First-principles data

monoclinic GeAs [C2/m, monoclinic] was studied in HSE06@PBE, where its calculated band gap Eg equals 0.75 eV. In experiments on GeAs (C2/m), the band gap is 0.8 eV (monoclinic layered, single crystal, 77 K, scanning tunnelling spectroscopy).
Within rev-vdW-DF2, a 2D form of Bi2Te3 [R-3m, rhombohedral] (3 layers) is found to have a calculated band gap Eg of 0.45 eV. In the lab, Bi2Te3 (R-3m) shows a band gap of 0.1 eV (film, 2 layers, Scanning tunnelling spectroscopy).
Within DFT (r2SCAN), HfZr2N3(10-10) surface [P-3m1, trigonal] (11.2 Å film) is found to have a calculated band gap Eg of 0.00 eV.
Bi4Sb4Se6Te5S [Pm] was studied in HSE06@PBE, where its calculated band gap Eg equals 0.42 eV.
A 2D form of Hf3SnS6Se2 was studied in hybrid DFT (HSE06), where its calculated band gap Eg equals 0.90 eV.
The (11-20) surface of GaAl2P2As [P3m1] (7.8 Å film) was studied in DFT (PBE), where its calculated band gap Eg equals 1.22 eV.
A sheet of MnBi2Se2Te2 [R-3m] (2 layers) was studied in hybrid DFT (HSE06), where its calculated band gap Eg equals 1.41 eV.
A sheet of PtSSe [P21/m] (2 layers) was studied in DFT-LDA, where its calculated band gap Eg equals 0.37 eV.